Simulation summary

- half-Heusler MgNiBi (space group F-43m), at 1 GPa: r2SCAN average volume per atom 20 Å3/atom
- Mg4GeSnO8 (space group P2/m): r2SCAN average volume per atom 10 Å3/atom
- Ti₂SiGe (space group P6̄m2), +2% equibiaxial strain in (112̄0): LDA average volume per atom 17 Å3/atom
- NiTi (space group R3̄m): LDA average volume per atom 13 Å3/atom [measured: NiTi (P21/m): volume 13.73 Å³/atom (diffraction)]
- GaAlN2 (space group R-3m), -1% biaxial strain in the (0001) plane: LDA average volume per atom 9 Å3/atom
- Fe3Co2Pd2 (space group R3m): EAM (force field) average volume per atom 13 Å3/atom
- CaHfMoO₆ (space group F4̄3m): PBE average volume per atom 14 Å3/atom
- rock-salt InN (space group Fm3̄m), under an applied pressure of 10 GPa: revTPSS average volume per atom 12 Å3/atom [measured: InN (P63mc) at ambient pressure: volume 15.39 Å³/atom (diffraction)]